Calculated properties

Sn5S6Te4 (P3m1, No. 156) (ε_biax = +0.8% in the (0001) plane) was studied in TM, where its DOS within ~0.4 eV of EF equals 0.257 states/eV per atom.
cobalt titanium telluride (CoTi2Te4) (C2/m, No. 12) was studied in RPA@r²SCAN (remark: doubtful: it includes the strain energy of another functional's geometry), where its E_form equals -0.6 eV atom⁻¹.
Within PET-OMat-S (machine-learned potential), titanium vanadium oxide (TiVO4) (I-4m2, No. 119) (ε_biax = -0.75% in the (001) plane) is found to have a mean atomic volume of 12 Å³/atom.
As measured, unstrained MgWO4 (P2/c) has a volume of 10.98 Å³/atom (diffraction). Within r²SCAN+rVV10, wolframite-type MgWO4 (P2/c) (+0.5% biaxial strain in the (001) plane) is found to have a mean atomic volume of 11 Å³/atom.
Within rSCAN, CoFePtNi intermetallic (P4mm, No. 99) (remark: doubtful: it includes the strain energy of another functional's geometry) is found to have an E_form of -0.1 eV atom⁻¹.
Within HSE06, anti-ThCr2Si2-type Gd2BiO2 ([100], [001] shear strain component = +1.5%) is found to have a total magnetic moment per atom of 2.8 μB/atom.
Within r2SCAN, NbPt5Cu2 intermetallic (I4/mmm, No. 139) is found to have a mean atomic volume of 15 Å³/atom.
Within LDA, IrAuCu4 intermetallic (Pmmm, No. 47) is found to have a DOS within ~0.2 eV of EF of 0.715 states/eV per atom.